ordered Sc<sub>0.5</sub>Ga<sub>0.5</sub>N (C2/m), (001) biaxial strain, ε = +3% by DFT-PBEsol → computed smallest direct gap 1.160 eV
Pt2NiCu3 (P-3m1) by DFT-PBEsol → density of states within about 0.2 eV of the Fermi level 0.840 states/eV per atom, spin polarisation near the Fermi level -49.74 %, largest spin moment on one atom 0.737 μB
PbPtSe<sub>4</sub>, atomically thin sheet by DFT-r2SCAN → ionization energy 5.63 eV
ReWS<sub>2</sub>Se<sub>2</sub> (P3m1), pressure: 4.5 GPa by PBE+D3(BJ) → change in volume -6.284 %
ordered Hf<sub>0.5</sub>Zr<sub>0.5</sub>S<sub>2</sub> (Pc) by TPSS (remark: doubtful: it includes the strain energy of another functional's geometry) → formation energy -1.50 eV per atom
ScTiN<sub>2</sub> (P4/mmm) by DFT (LDA) → volume 9.9 Å³ per atom
ordered Ta<sub>0.25</sub>Nb<sub>0.75</sub>N (Pmm2), (001) biaxial strain, ε = +4.5% by DFT-PBEsol → energy relative to the unstrained cell 93.74 meV/atom, mean in-plane stress, positive in tension 29.52 GPa
CeB<sub>3</sub>C<sub>3</sub> (R3m) by DFT-PBE → magnetic moment 0.00 μB per atom
TiO<sub>2</sub> (P6<sub>2</sub>22), (11-20) biaxial strain, ε = -4.5% by DFT-PBEsol → lattice constant a 5.609 Å, lattice constant c 5.992 Å, density 2.324 g/cm³, mean distance to the nearest neighbour 1.795 Å, shortest distance from O to its first shell of neighbours 1.789 Å, longest distance from O to its first shell of neighbours 1.810 Å; vs measured: unstrained TiO2 (rutile, P42/mnm): density 4.25 g/cm³ (synthetic)
SiO<sub>2</sub> (P6<sub>2</sub>22), (10-10) biaxial strain, ε = +2.4% by PET-OMat-S (machine-learned potential) → volume 14.3 Å³ per atom; vs measured: unstrained SiO2 (P6222): volume 13.23 Å³/atom (diffraction)
TaMo<sub>3</sub>S<sub>8</sub> (Imm2), (010)-plane biaxial strain: +4.5%, cell clamped out of plane by r2SCAN+D3(BJ) → density of states within about 0.4 eV of the Fermi level 0.240 states/eV per atom, energy relative to the unstrained cell 59.23 meV/atom, mean in-plane stress, positive in tension 10.87 GPa
NaNbO3 (Amm2), -1% uniaxial strain along [010] by WC → electron effective mass 0.47 electron masses